Computed values

In the lab, unstrained ZnIn2Se4 (I-4) shows a volume of 26.60 Å³/atom (diffraction). Calculations on zinc indium selenide (ZnIn2Se4) [No. 39] ((001) in-plane biaxial strain of -2.4%) with DFT (PBEsol) yield an average volume per atom of 26 Å³/atom.